DFT results

We ran r²SCAN on SbRuO3 (R3c) and found that its elastic Debye temperature is 342.7 K.

We ran HSE on AlInB$_{2}$PAs$_{3}$ (Cm) and found that its volume is 18.4 Å³/atom.

We ran r²SCAN on AlAsO4 (P3121) (+1.5% biaxial strain in the (0001) plane, other dimensions held) and found that its computed smallest direct gap is 5.028 eV.

We ran GGA-PBEsol on enargite Cu$_{3}$AsS$_{4}$ (+0.5% biaxial strain in the (100) plane) and found that its density of states within about 0.4 eV of the Fermi level is 0.219 states/eV per atom, its energy relative to the unstrained cell is 0.428 meV/atom and its mean in-plane stress, positive in tension is 0.757 GPa.

We ran GGA-PBEsol on KSrRhH$_{6}$ (F-43m) (+3% biaxial strain in the (110) plane, other dimensions held) and found that its static dielectric constant is 9.4.

We ran r²SCAN+rVV10 on TiRhCuGa (F-43m) (-1.2% biaxial strain in the (111) plane) and found that its computed band gap is 0.00 eV.

When BaHg$_{2}$ (Imma) is calculated with GGA-PBEsol, the density of states within about 0.2 eV of the Fermi level is 0.602 states/eV per atom.

When YScP2 (R-3m) is calculated with r²SCAN, the volume is 20.9 Å³/atom.

When AlInGaBAs$_{4}$ (Pm) (at 6 GPa) is calculated with HSE, the lattice constant a is 5.559 Å, the lattice constant b is 3.789 Å, the lattice constant c is 7.657 Å, the density is 5.374 g/cm³, the mean distance to the nearest neighbour is 2.254 Å and the shortest distance from Ga to its first shell of neighbours is 2.386 Å.

We ran HISS on Sr$_{8}$RuIr$_{3}$ (Pm-3m) (+2% uniaxial strain along [111]) and found that its density of states within about 0.4 eV of the Fermi level is 0.592 states/eV per atom, its energy relative to the unstrained cell is 0.600 meV/atom and its uniaxial stress, positive in tension is 0.318 GPa.

We ran DD-PBE0 on Ga2Te5 (I4/m) and found that its computed band gap is 1.36 eV. Experimentally, Ga2Te5 (I4/m) has a smallest direct gap of 1.36 eV (film, optical absorption corrected for scattering).

When CaMg2N2O8 (P-3) is calculated with MACE-MPA-0 (machine-learned potential), the volume is 12.4 Å³/atom.

We ran r²SCAN on wurtzite CdO (P6$_{3}$mc) and found that its volume is 16.2 Å³/atom. Experimentally, CdO (Fm-3m) has a volume of 12.94 Å³/atom (diffraction).

When SrZn$_{2}$GaSi (I4mm) is calculated with r²SCAN+D4, the formation energy is -0.40 eV/atom.

We ran PET-OMat-S (machine-learned potential) on MgCoSb (F-43m) and found that its shear modulus (Hill average) is 42.12 GPa, its Young's modulus (Hill average) is 108.8 GPa, its elastic constant C11 is 144.5 GPa, its elastic constant C12 is 58.18 GPa, its elastic constant C44 is 41.46 GPa and its Poisson's ratio (Hill average) is 0.291.

When GaAl$_{6}$P$_{2}$As$_{5}$ (R3m) is calculated with GGA-PBEsol, the volume is 22.1 Å³/atom.

When Ni$_{8}$LiCu$_{3}$ (P-3m1) is calculated with r²SCAN, the formation energy is 0.03 eV/atom.

We ran WC on Ni2In-type CaH$_{2}$ (started as P63/mmc) (remark: doubtful: it includes the strain energy of another functional's geometry) and found that its energy relative to the Pnma structure is 44.51 meV/atom.

We ran DFT-LDA on Y$_{2}$AlGaN$_{4}$ (C2/m) (remark: doubtful: it includes the strain energy of another functional's geometry) and found that its formation energy is -1.37 eV/atom.

When NbZrN (P4/nmm) is calculated with AM05, the density of states within about 0.2 eV of the Fermi level is 0.691 states/eV per atom.

When CuBiO$_{2}$ (C2/m) is calculated with r²SCAN, the volume is 17.2 Å³/atom.

When PtPd2 (P-3m1) is calculated with optB88-vdW, the volume is 15.4 Å³/atom.

When Sc$_{2}$As (P-62m) is calculated with GGA-PBEsol, the formation energy is -1.02 eV/atom.

When 3R-MoS$_{2}$ is calculated with rev-vdW-DF2, the lattice constant a is 3.174 Å, the lattice constant c is 18.45 Å, the density is 4.956 g/cm³, the mean distance to the nearest neighbour is 2.412 Å, the shortest distance from S to its first shell of neighbours is 2.412 Å and the longest distance from S to its first shell of neighbours is 2.413 Å. As measured, it has a = 3.16, c = 18.45 Å (molybdenite-3R) and a density of 5.0098 g/cm³ (3R, single crystal).

We ran r²SCAN on SrBiBS4 (C2/m) (-1.2% biaxial strain in the (100) plane) and found that its volume is 23.4 Å³/atom.

When PtAg$_{4}$Sn (C2/m) is calculated with PET-OMat-S (machine-learned potential), the volume is 18.2 Å³/atom.

We ran rSCAN on SrAg2In (F-43m) (remark: doubtful) and found that its mean Fermi velocity is 6.323 10⁵ m/s.

When Ta$_{3}$NbCo$_{4}$Si$_{4}$ (P-43m) is calculated with HSE, the formation energy is -0.54 eV/atom.

When In$_{3}$GaGe$_{4}$O$_{14}$ (R-3m) is calculated with GGA-PBEsol, the transverse speed of sound in a polycrystal is 3.508 km/s and the elastic Debye temperature is 537.5 K.

When CaAlGa$_{3}$O$_{7}$ (P1) is calculated with r²SCAN (remark: doubtful: the cell isn't fully relaxed; without LO-TO splitting), the highest zone-center phonon is 877 cm-1.

When Ba5Nb4O15 (P-3m1) is calculated with r²SCAN, the formation energy is -3.21 eV/atom.

We ran r²SCAN on LiYPtPb (F-43m) and found that its density is 10.54 g/cm³, its mean distance to the nearest neighbour is 2.943 Å, its lattice constant a is 6.796 Å and its mean distance from the Pb site to its 8 nearest neighbours is 2.943 Å.